Calculated properties

Rb2PbZnBr6 in C2/m by r2SCAN+rVV10 -> formation energy per atom -1.40 eV/atom
Ba6Mo3O11 in Immm by r2SCAN+U -> mass per unit volume 6.42 g cm⁻³, energy relative to competing phases 36 meV atom⁻¹, N(E_F) 0.09 per eV per atom
strontianite (strontium carbonate) in Pnma by r2SCAN+rVV10 -> mass per unit volume 3.87 g cm⁻³, energy relative to competing phases -465 meV atom⁻¹, cohesive energy of the solid 6.15 eV/atom; vs experiment: density = 3.75 g/cm³ (strontianite, given as specific gravity)
Tl₂Hg₃S₄ in P1 by r2SCAN+rVV10 -> formation energy per atom -0.24 eV/atom
CrFeB2 in I41md by PBE -> net spin moment 0.47 Bohr magnetons per atom
MnTh₃Sb₃N₃ in P4/nmm by r2SCAN -> maximum local magnetic moment 4.07 Bohr magnetons, net magnetization 0.00 T, abs(P(E_F)) 0.0 %, ferromagnetic stabilization energy relative to the lowest competing magnetic order -307 meV per magnetic atom
YAuS2 in R-3m by HSE06 -> theoretical band-gap energy 2.26 eV
P₂Te₂O₉ in Cc by HSE06 -> theoretical band-gap energy 5.09 eV; vs experiment: band gap = 4.3 eV
YCo₂NiB₂ in Cmmm, spin polarisation off by r2SCAN -> formation energy per atom -0.43 eV/atom
MgZnS₂ in I4̄2d by PBE -> theoretical band-gap energy 2.68 eV
LaFe₂Pt₃ in P6/mmm by r2SCAN -> net spin moment 1.16 Bohr magnetons per atom
Tm₂TaOs₃ in P6₃/mmc, spin polarisation off by PBE -> cell volume per atom 18.6 A^3/atom
Cs₄K₃NiO₂(O₂)₃ in P1̄ by r2SCAN+U (remark: the magnetic order is undecided) -> net spin moment 0.04 Bohr magnetons per atom
WReC in P6₃/mmc by r2SCAN -> net spin moment 0.00 Bohr magnetons per atom
CsMnCr(CN)₆ in F4̄3m by r2SCAN -> mass per unit volume 2.09 g cm⁻³, energy relative to competing phases 239 meV atom⁻¹, cohesive energy of the solid 5.51 eV/atom
CsAg2F5 in I41md by r2SCAN+rVV10 -> mass per unit volume 4.93 g cm⁻³, energy relative to competing phases 137 meV atom⁻¹, cohesive energy of the solid 3.14 eV/atom
Hg₃Te₂Se in P3₁12 by G0W0 from r2SCAN (with r2SCAN's spin-orbit coupling added) -> theoretical lowest direct G₀W₀ quasiparticle gap including SOC 0.99 eV, theoretical G₀W₀+SOC gap difference E_g(direct) − E_g(fundamental) 0.06 eV
KSbCl₆ in Fm3̄m by HSE06 -> theoretical band-gap energy 3.06 eV
(NH₄)₂(Br₂)Br₂ in Cmce by r2SCAN+rVV10 -> cell volume per atom 16.6 A^3/atom
Ag₂MnSe₂ in P3̄m1 by r2SCAN+rVV10 -> modulus of rigidity 18 GPa, Young's modulus 51 GPa
NaO2 in Immm by r2SCAN -> formation energy per atom -0.85 eV/atom; vs experiment: NaO2 (disordered pyrite, Fm-3m): formation enthalpy = -259 kJ/mol (298 K)
CsTlAg2Te2 in P-3m1 by r2SCAN+rVV10 -> mass per unit volume 6.84 g cm⁻³, energy relative to competing phases 11 meV atom⁻¹, cohesive energy of the solid 2.92 eV/atom
NaLiN in I4/mmm by r2SCAN+rVV10 -> net spin moment 0.14 Bohr magnetons per atom
Lu₂HfO₄S in Cmc2₁ by PBEsol, Reuss's bound at 300 K -> PBEsol Reuss bulk modulus K_R at 300 K 148 GPa
NaMoF₄ in C2/c by HSE06 -> theoretical minimum direct band gap 4.44 eV, mass per unit volume 3.76 g cm⁻³
RbFeS2 in C2/c by PBE -> net spin moment 0.00 Bohr magnetons per atom
MgTaO₃F in Amm2 by r2SCAN -> theoretical band-gap energy 3.73 eV
Li4CdO3 in R-3m by r2SCAN -> formation energy per atom -1.80 eV/atom
CaIr₄Zn₂Ge₂ in I4/mmm, compare: mixture by PBE against the same mixture -> E(compound) − E(competing-phase mixture) in DFT-PBE 44 meV atom⁻¹
Ta2SeS3 in P-6m2 by r2SCAN+rVV10 -> maximum local magnetic moment 0.36 Bohr magnetons, net magnetization 0.13 T, abs(P(E_F)) 49 %, ferromagnetic stabilization energy relative to the lowest competing magnetic order 0.0 meV per magnetic atom
Ag₂ZnCl₄ in I4̄2m by HSEsol -> cell volume per atom 27.1 A^3/atom
Al2VO3(OH)3 in P212121 by r2SCAN+U+rVV10 (remark: the magnetic order is undecided) -> maximum local magnetic moment 1.53 Bohr magnetons, net magnetization 0.00 T, ferromagnetic stabilization energy relative to the lowest competing magnetic order -1 meV per magnetic atom